Within r2SCAN (on a learned potential's structures, which DFT didn't relax again where its forces were small, with any size correction from that potential's own relaxations), Ca2CoSi2O7 (P-421m) (ion: Cu, by: interstitial, directions: 1) (remark: here with no correction for the supercell's size) is found to have a migration energy Em of Cu_i along the easiest route of 1.198 eV. The (113) surface of Al1 Ge1 Mn6 (#123) was studied in r2SCAN, where its workfunction equals 4.31 eV. Within r2SCAN, the (201) surface of Er1 Ga2 Sm2 (#127) is found to have a surface energy of 1.16 J/m2. Mg3 Pd2 Sc3 (#189) was studied in r2SCAN, where its calculated density equals 4.24 g/cc, its formation energy ΔEcp relative to the most competing phases equals 6 meV per atom, its cohesive energy (E_coh) equals 3.66 eV/atom and its N(EF) equals 0.63 per eV per atom. Within r2SCAN, Cu5 La3 Pd1 (#189) is found to have an E_form of -0.22 eV/atom. InWO4 (Cmmm) was studied in r2SCAN+rVV10, where its mean atomic volume equals 12.0 Å³/atom. Hf2 Pd1 Sb3 (#115) was studied in r2SCAN, where its G-modulus equals 39 GPa and its E-modulus equals 104 GPa. Within r2SCAN+rVV10, Cl4 Mn1 Tl2 (#139) is found to have an E_form of -1.42 eV/atom. Within r2SCAN+rVV10, the (100) surface of K1 N2 P1 (#122) is found to have a surface energy of 1.50 J/m2. Within r2SCAN, the (001) surface of Bi1 La1 Te1 (#129) is found to have a workfunction of 5.16 eV. The (11-20) surface of Cd1 Mg1 S1 Se1 (#156) was studied in r2SCAN, where its ionization potential equals 6.11 eV. The (10-11) surface of Ag2 Ca1 Se2 (#164) was studied in r2SCAN+rVV10, where its E_vac − E_CBM (semilocal DFT) equals 4.01 eV and its semilocal ionization energy equals 5.02 eV. Bi7 O18 Ta3 (#1) was studied in r2SCAN, where its calculated density equals 9.28 g/cc, its formation energy ΔEcp relative to the most competing phases equals 3 meV per atom and its cohesive energy (E_coh) equals 5.27 eV/atom. As measured, Bi7 O18 Ta3 (phase not stated) has a density of 9.395 g/cm³ (from XRD lattice parameters). Within a fit to the RPA's screening (on r2SCAN's bands), Na3OBr (Pm-3m) is found to have a range-separation parameter μ of 1.16 Å⁻¹. Bi1 In1 S2 Se1 (#11) was studied in r2SCAN, where its E_form equals -0.56 eV/atom. Within r2SCAN, Ba5 Ga5 Sn1 (#187) is found to have a mean atomic volume of 31.1 Å³/atom. Ge1 N2 Zr3 (#194) was studied in r2SCAN, where its contribution of {0001} to the surface area of the equilibrium crystal shape (ECS) equals 2.9 %. CsLaZnTe3 (Cmcm) was studied in G₀W₀@r2SCAN (with r2SCAN's spin-orbit coupling added), where its calculated direct QP gap (G₀W₀+SOC) equals 2.51 eV and its calculated direct QP gap minus fundamental QP gap (G_0W_0, SOC included) equals 0.00 eV. Within G₀W₀@r2SCAN (with r2SCAN's spin-orbit coupling added), Cs4 P2 Zn1 (#166) is found to have a calculated direct QP gap (G₀W₀+SOC) of 2.11 eV and a calculated direct QP gap minus fundamental QP gap (G_0W_0, SOC included) of 0.26 eV. Within HSEsol, Ca7 Pb1 Se16 Sn4 (#12) is found to have a mean atomic volume of 28.4 Å³/atom. Within r2SCAN+rVV10, Cd5 S1 Te4 (#44) is found to have an E_form of -0.55 eV/atom. Rh1 S6 Ta3 (#182) was studied in r2SCAN+rVV10, where its magnetization M equals 0.00 μB/atom. Within r2SCAN+rVV10, Bi1 Cd1 Rb1 Te3 (#63) is found to have a compression modulus of 22 GPa. The (210) surface of B2 Nb3 (#127) was studied in PBEsol, where its surface energy equals 3.51 J/m2. Within the study of doping limits (r2SCAN+rVV10, against HSE06's band edges), Ag2InAlSe4 (I-4) is found to have a VBM-referenced Fermi energy at the hole-doping limit of 0.10 eV and an n-type pinning energy below the CBM of 0.339 eV. Mg8Hg4Zn4TeS15 (Cm) was studied in r2SCANh, where its E_form equals -1.11 eV/atom. CdZn3Se4 (P-43m) was studied in r2SCANh, where its calculated E_gap equals 2.16 eV. In experiments on CdZn3Se4 (alloy, F-43m), the band gap is 2.46 eV (film, 15 K, photoluminescence). The (100) surface of ScZr2Sb (I-4) was studied in r2SCAN+rVV10, where its surface energy equals 1.57 J/m2. K1 Mo2 O8 Sb1 (#2) was studied in r2SCAN, where its compression modulus equals 29 GPa. Within r2SCAN, Y2Pd3Al5 (Ibam) is found to have a magnetization M of 0.00 μB/atom. MgCd2ZnSe4 (I-4) was studied in HSE06, where its magnetization M equals 0.00 μB/atom. Within r2SCAN+rVV10, Ba1 Ge3 (#194) is found to have a mean atomic volume of 25.5 Å³/atom.